Calculated properties

| Compound | Symmetry | Case | expt. | Theory | Remark | Result |
|---|---|---|---|---|---|---|
| AlSb | P63/mmc | - | AlSb (F-43m): formation enthalpy -50.4 kJ/mol (298 K) | AM05 | - | E_f 0.03 eV atom⁻¹ |
| ZrTa2Hf3 | P4/mmm | - | - | DFT-PBEsol | - | DOS near EF (about ±0.2 eV) 1.704 states/eV per atom; arithmetic mean of the Voigt and Reuss shear moduli 18.38 GPa; Hill Young's modulus EH 52.54 GPa; C11 127.2 GPa; C12 124.8 GPa; C13 119.7 GPa |
| Ag₂ZnSiO₄ | Pc | biaxially strained by +3% in the (001) plane | - | DFT-r2SCAN | - | frequency of the lowest Γ-point optical mode (negative values denote imaginary frequencies) 42.78 cm⁻¹ |
| calcium bismuth telluride CaBiTe₃ | C2/m | - | - | DFT-HSE06 | doubtful: it relaxed to a cell whose proportions differ from the given one's by over 8% | frequency of the lowest Γ-point optical mode (negative values denote imaginary frequencies) 33.38 cm⁻¹ |
| eta-AuSn₄ | Ccce | uniaxial strain ∥ [100]: +3% | - | DFT-r2SCAN | - | distance from Au to its farthest first-shell neighbor 2.913 angstrom; average transverse strain -1.051 % |
| hafnium vanadium nitride Hf₃VN₄ | Pmmm | - | - | PBEsol+DMFT | - | largest persistent d-electron local moment in the paramagnet 2.074 μB; largest unscreened (instantaneous) d-shell local moment 2.483 μB |
| copper aluminum germanide Cu₆AlGe | P6̄m2 | - | - | DFT (LDA) | - | cell volume per atom 11.8 A^3/atom |
| In-Ga compound InGa₂ | I4₁/amd | - | - | DFT-PBEsol | - | DOS near EF (about ±0.4 eV) 0.426 states/eV per atom |
| Pd7Cd | Fm-3m | +2.4% uniaxial strain along [110] | - | optB86b-vdW | - | DOS near EF (about ±0.2 eV) 1.458 states/eV per atom |
| In3NPAs | P3m1 | - | - | DFT-PBEsol | - | Debye characteristic temperature from elastic data 259.9 K |
| Mg₃Zn₂Se₂Te₃ | R3m | - | - | DFT-PBEsol | doubtful | orientationally averaged electronic relative permittivity εr,∞ 6.580; directionally averaged long-wavelength refractive index 2.565 |
| Cd₃Zn₃SeTe₅ | P3m1 | at 1.5 GPa | - | B1WC | - | computed direct gap Eg,dir 1.189 eV |
| t-zirconium(IV) oxide | - | uniaxial strain ∥ [001]: +1% | unstrained ZrO2 (P42/nmc): volume 11.16 Å³/atom (diffraction) | DFT-PBEsol | - | cell volume per atom 11.2 A^3/atom |
| cubic cesium tribromogermanate | Pm3̄m | - | - | B3LYP | - | highest zone-center phonon frequency of the computed cell 150.9 cm⁻¹ |
| Ru-Ni-Al compound RuNiAl₂ | Cmmm | - | - | DFT-PBEsol | - | resistivity ρ at 300 K 7.5 micro-ohm cm |
| hafnium tungsten niobium silicide HfW₂NbSi₄ | Pm | - | - | DFT (LDA) | doubtful: it includes the strain energy of another functional's geometry | E_f -0.40 eV atom⁻¹ |